Computed values

| Compound | Space group | System | Theory | Result | lab value |
|---|---|---|---|---|---|
| LaAs | No. 216 | at 1 GPa | DFT (LDA) | enthalpy relative to the rocksalt structure 651.0 meV/atom | - |
| FeCo2Ni2 | No. 139 | - | DFT-PBEsol | calculated band gap 0.00 eV | - |
| RuNi2Ge6 | No. 164 | - | PET-OMat-S (machine-learned potential) | elastic constant C44 30.16 GPa; Poisson's ratio (Hill average) 0.391; longitudinal speed of sound in a polycrystal 4.456 km/s; transverse speed of sound in a polycrystal 1.887 km/s; elastic Debye temperature 250.8 K | - |
| zinc-blende ZnSe | F-43m | +2.4% uniaxial strain along [110] | DFT-PBE | volume 23.7 Å³/atom | unstrained ZnSe (F-43m): volume = 22.55 Å³/atom (diffraction) |
| In3Ga2AlP6 | Cm | +2% uniaxial strain along [100], other dimensions held | PET-MAD-S 1.6+D3(BJ) (machine-learned potential) | energy relative to the unstrained cell 3.969 meV/atom; uniaxial stress, positive in tension 2.774 GPa | - |
| IrPtNi6Si8 | No. 6 | +2.4% biaxial strain in the (001) plane | PET-OMat-S (machine-learned potential) | energy relative to the unstrained cell 11.04 meV/atom; mean in-plane stress, positive in tension 5.528 GPa | - |
| PdNiSi | No. 216 | - | revPBE | density of states within about 0.2 eV of the Fermi level 0.618 states/eV per atom; mean Fermi velocity 6.563 10⁵ m/s | - |
| CaCd2As2 | P-3m1 | - | B3LYP | calculated band gap 1.52 eV | - |